Computed values

crystal; space group; case; theory; result; expt.
Hg5 S4 Se1; I-4m2; at the lattice parameters of Cd5S4Se; DFT (PBEsol); calculated band gap 0.0 eV; -
ilmenite silver metaantimonate; -; -; LAK; V/N 14 Å^3/atom; AgSbO3 (Fd-3m): volume = 13.44 Å³/atom (298 K, diffraction)
Mg2CeLa; Fm-3m; -; PET-OMat-S (machine-learned potential); V/N 30 Å^3/atom; -
B2 WMo; Pm-3m; +1.5% biaxial strain in the (001) plane; EAM (force field); V/N 16 Å^3/atom; -
Al2Ga3N3Sb2; R3m; -; DFT-LDA; formation enthalpy -0.3 eV atom⁻¹; -
O1 Pb3 Sn1; Pm-3m; -; DFT (PBEsol); V/N 25 Å^3/atom; -
Pb3HfNb2O9; Cmmm; +2.4% biaxial strain in the (001) plane; DFT (PBE); "density of states within about 0.4 eV of the Fermi energy 0.323 states/eV per atom; mean biaxial stress (tension positive) 7.145 GPa"; -
hexagonal diamond elemental silicon; -; +0.8% [0001] uniaxial strain; r2SCAN meta-GGA; frequency of the lowest Γ-point optical mode (negative values denote imaginary frequencies) 113.0 cm^-1; -